Computed values

| Crystal | Space group | Case | Functional | Remark | Result | experiment |
|---|---|---|---|---|---|---|
| Mg6 O8 Pb1 | No. 225 | - | r2SCAN meta-GGA | - | cell volume per atom 10.6 Å^3/atom | - |
| ordered HgS0.2Se0.2Te0.6 | No. 160 | +1.6% biaxial strain in the (0001) plane, other dimensions held | Stillinger-Weber (force field) | - | energy difference ΔE with respect to the unstrained lattice 5.280 meV atom⁻¹; average in-plane normal stress (+ tensile, − compressive) 1.680 GPa | - |
| Cu2GeSSe2 | Cmc21 | +2.25% shear strain between [100] and [010] | TASK | - | theoretical lowest direct band-gap energy E_dir 0.668 eV | - |
| niobium (Nb) | - | +1.6% biaxial strain in the (110) plane | rev-vdW-DF2 | - | 589 nm reflectivity 57.01 %; real part of the complex refractive index at 589 nm 3.268; k at 589 nm 3.491; real part of the complex refractive index at 193 nm 0.689; k at 193 nm 2.726 | unstrained Nb (Im-3m): refractive index 2.27 (at 633 nm) |
| BiVF6 | R-3 | - | r2SCAN meta-GGA | doubtful: it relaxed to a cell whose proportions differ from the given one's by over 8% | maximum local spin moment 1.856 Bohr magnetons | - |
| 15R-zinc sulfide | - | +0.75% uniaxial strain along [0001] | r2SCAN meta-GGA | - | directionally averaged hole effective mass (harmonic mean) 0.483 mₑ; energy difference ΔE with respect to the unstrained lattice 0.386 meV atom⁻¹; σ_uniaxial (tensile > 0) 0.949 GPa | unstrained ZnS (phase not stated): hole mass 0.59 m_e |
| Al1 Mn2 | No. 139 | - | DFT (PBEsol) | - | near-Fermi-level density of states (DOS, window half-width ≈ 0.2 eV) 0.869 states/eV per atom; average electron speed at the Fermi level 2.218 10⁵ m/s; Voigt–Reuss–Hill shear modulus 142.8 GPa; E_VRH 353.8 GPa; elastic tensor component C11 396.3 GPa; elastic tensor component C12 120.9 GPa | - |
| Co1 Ta2 | No. 140 | - | EAM (force field) | - | cell volume per atom 15.7 Å^3/atom | volume 15.49 Å³/atom (diffraction) |
| bismuth monotelluride (BiTe) | No. 225 | -0.75% biaxial strain in the (001) plane | OFR2 | - | near-Fermi-level density of states (DOS, window half-width ≈ 0.2 eV) 0.774 states/eV per atom; average electron speed at the Fermi level 11.87 10⁵ m/s; energy difference ΔE with respect to the unstrained lattice 1.699 meV atom⁻¹; average in-plane normal stress (+ tensile, − compressive) -1.142 GPa | - |
| Hf5C4N | Immm | - | DFT (PBEsol) | - | lowest zone-center optical phonon frequency (negative if imaginary) 104.4 cm⁻¹ | - |
| Sr2AgCd | P21/m | - | DFT (PBEsol) | - | near-Fermi-level density of states (DOS, window half-width ≈ 0.2 eV) 0.722 states/eV per atom | - |
| B1 Co6 Hf2 | No. 225 | +1.5% biaxial strain in the (001) plane | WC | - | cell volume per atom 11.7 Å^3/atom | - |
| ordered NaTaSe1.5S0.5 | No. 156 | - | r2SCAN meta-GGA | - | cell volume per atom 19.5 Å^3/atom | - |
| Ag1 Co3 Pd2 Sb6 | No. 148 | - | PET-OMat-S (machine-learned potential) | - | formation enthalpy -0.20 eV/atom | - |
| Al1 Ti5 Zn2 | No. 139 | - | HSE06 hybrid DFT | - | bulk modulus 117 GPa | - |
| ordered Ba0.25Ca0.75O | No. 221 | - | DD-r2SCANH | - | theoretical energy band gap 4.90 eV | - |
| Ba3As2Sb | P-62m | - | HSE06 hybrid DFT | - | theoretical energy band gap 0.75 eV | - |
| 15R-silicon carbide | - | - | DFT (PBEsol) | - | directionally averaged hole effective mass (harmonic mean) 0.616 mₑ | SiC (α, P63mc): hole mass 1 m_e (weighted average) |
| Cu1 O4 Sn1 Zn2 | No. 44 | at 4 GPa | DFT-LDA | - | cell volume per atom 12.3 Å^3/atom | - |
| Li2AgF3 | P-3m1 | at 6 GPa | DFT (PBEsol) | - | cell volume per atom 9.2 Å^3/atom | - |
| Fe7 Ni1 | No. 65 | - | r2SCAN meta-GGA | - | net spin moment 2.34 μB/atom | - |
| B2 RuGa | No. 221 | +1.5% biaxial strain in the (001) plane, other dimensions held | optB88-vdW | without LO-TO splitting | ω_max(Γ) 196 cm⁻¹ | - |
| C4H8N2OS | P21/c | at 4 GPa | HSE06+D3(BJ) | - | theoretical energy band gap 3.87 eV | - |
| C8H6N2O2S4 | No. 2 | at 1.5 GPa | rVV10 | - | cell volume per atom 11.3 Å^3/atom | C8H6N2O2S4 (P-1) at ambient pressure: volume 12.81 Å³/atom (298 K, diffraction) |